Computed values

| crystal | space group | system | functional | remark | result | observed |
|---|---|---|---|---|---|---|
| SiIn | F4̄3m | - | r²SCAN | - | electronic DOS in a window of about ±0.2 eV centered on the Fermi energy 0.684 states/eV per atom; mean Fermi velocity ⟨v_F⟩ 6.958 10⁵ m/s | - |
| MgSiP₂ (magnesium silicon phosphide) | Pna2₁ | - | HSE06@PBE | - | theoretical minimum direct energy gap 2.673 eV | MgSiP2 (chalcopyrite, I-42d): band gap = 2.34 eV (UV-vis-NIR transmittance) |
| 21R-silicon carbide | - | - | PBE | - | harmonic mean of the directional hole effective masses 0.611 m_e | SiC (α, P63mc): hole mass = 1 m_e (weighted average) |
| ordered Mg₀.₇₅Hg₀.₂₅Se₀.₂₅S₀.₂₅Te₀.₅ | P3m1 | - | MACE-MPA-0 (machine-learned potential) | without LO-TO splitting | ω_max(Γ) 345 1/cm | - |
| Hf₄CN₃ | Pm3̄m | under biaxial strain of +1% in the (001) plane | PET-MAD-S 1.6 (machine-learned potential) | - | energy difference ΔE with respect to the unstrained lattice 4.302 meV atom⁻¹; half-trace of the in-plane stress tensor (compression negative) 5.614 GPa | - |
| ZrBr3 | P63/mcm | +2.4% biaxial strain in the (11-20) plane | LDA | doubtful | electronic DOS in a window of about ±0.2 eV centered on the Fermi energy 0.471 states/eV per atom | - |
| ZrVSi2 | Pmc21 | on the lattice of ZrTiSi2 | PBE | - | electronic DOS in a window of about ±0.2 eV centered on the Fermi energy 0.726 states/eV per atom | - |
| ordered Sn₀.₅Si₀.₂₅Ge₀.₂₅Se₂ | P1̄ | P = 4 GPa | r2SCAN+rVV10 | - | electronic DOS in a window of about ±0.4 eV centered on the Fermi energy 0.252 states/eV per atom | - |
| MoRe3S4Te4 | R3m | - | SevenNet-l3i5 (machine-learned potential) | - | formation energy from the elements -0.5 eV atom⁻¹ | - |
| BN | - | sheet, +1.5% biaxial strain in its plane | MACE-MPA-0 (machine-learned potential) | without LO-TO splitting | ω_max(Γ) 716 1/cm | - |
| ordered BaZr₀.₅Ti₀.₅O₃ | P4/mmm | ε_[001] = +1%, uniaxial | rigid-ion Morse (force field) | - | energy difference ΔE with respect to the unstrained lattice 1.037 meV atom⁻¹; longitudinal stress in uniaxial tension (+) or compression (−) 2.367 GPa | - |
| Co₆TaAl | P4/mmm | - | EAM (force field) | - | Voigt–Reuss–Hill shear modulus 58.65 GPa; isotropic Young's modulus in the Voigt–Reuss–Hill (VRH) scheme 157.6 GPa; elastic stiffness constant C11 213.8 GPa; elastic stiffness constant C12 157.3 GPa; elastic stiffness constant C13 139.5 GPa; elastic stiffness constant C33 212.8 GPa | - |
| Na3Li3NiO4 | P63mc | - | PBE+U | - | largest on-site spin moment 1.740 Bohr magnetons | - |
| Ag₂Ni | Immm | - | PBEsol | - | formation energy from the elements 0.2 eV atom⁻¹ | - |
| Mo₄Ru | I4/mmm | P = 3 GPa | PBEsol | - | electronic DOS in a window of about ±0.2 eV centered on the Fermi energy 0.852 states/eV per atom | - |
| CuNiRu | Fmm2 | - | PET-OMAD-S (machine-learned potential) | - | atomic volume 12 Å³/atom | - |
| Y3SiF5 | P-62m | - | mBJ | - | theoretical minimum direct energy gap 1.482 eV | - |
| Ti₄CN₃ | Pm3̄m | +1% [110] uniaxial strain, lateral dimensions fixed | PET-OMat-S (machine-learned potential) | - | energy difference ΔE with respect to the unstrained lattice 1.457 meV atom⁻¹; longitudinal stress in uniaxial tension (+) or compression (−) 4.727 GPa | - |
| ZrSe₂ (zirconium diselenide) | Fm3̄m | - | SCAN | - | mean Fermi velocity ⟨v_F⟩ 3.339 10⁵ m/s | - |
| ZnMg₂O₃ | I4/mmm | under biaxial strain of -1.6% in the (001) plane | PBEsol | - | ε_s 13 | - |
| InLiTl₂Cl₆ | P3̄m1 | - | PBE0 | - | theoretical minimum direct energy gap 5.688 eV | - |
| WZrLi₂O₆ | R3 | under biaxial strain of -4.5% in the (0001) plane | PBE | - | harmonic mean of the directional hole effective masses 1.737 m_e; energy difference ΔE with respect to the unstrained lattice 32.97 meV atom⁻¹; half-trace of the in-plane stress tensor (compression negative) -10.97 GPa | - |
| Bi₂S₂Se | P3̄m1 | - | PBE+D3(BJ) | - | atomic volume 33 Å³/atom | - |
| Sr₂NaO₆Br | Fm3̄m | - | PBEsol | - | volumetric mass density 5.008 g/cc; ⟨d_NN⟩ 2.028 Å; lattice parameter a 7.917 Å; average Br-site bond length (6 nearest neighbors) 1.786 Å | - |
| In4AlP5 | R3m | +1.2% biaxial strain in the (10-10) plane | PBE | - | harmonic mean of the directional hole effective masses 0.145 m_e; energy difference ΔE with respect to the unstrained lattice 2.690 meV atom⁻¹; half-trace of the in-plane stress tensor (compression negative) 1.429 GPa | - |
| Co₅Ir | C2/m | ε_[100] = +1%, uniaxial | SevenNet-0 (machine-learned potential) | - | energy difference ΔE with respect to the unstrained lattice 0.802 meV atom⁻¹; longitudinal stress in uniaxial tension (+) or compression (−) 2.190 GPa | - |
| ordered In₀.₅Ga₀.₅As | P3m1 | - | MACE-MPA-0 (machine-learned potential) | without LO-TO splitting | ω_max(Γ) 237 1/cm | - |
| PbMgSSe | R3m | - | HSE06@PBE | - | theoretical band gap 1.3 eV | - |
| zinc-blende indium phosphide | - | ε_[110] = -2.25%, uniaxial | rVV10 | - | theoretical band gap 0.2 eV | unstrained InP (F-43m): band gap = 1.42 eV (Varshni fit to 0 K) |
| PdSeS | P2₁/c | - | r2SCAN+rVV10 | - | lowest optical phonon frequency at Γ (imaginary shown as negative) 24.70 1/cm | - |
| Cu6Al5 | C2/c | - | EAM (force field) | without LO-TO splitting | ω_max(Γ) 372 1/cm | - |
| Zr6NiZn | Pm-3 | - | PET-MAD-S 1.6 (machine-learned potential) | - | atomic volume 20 Å³/atom | - |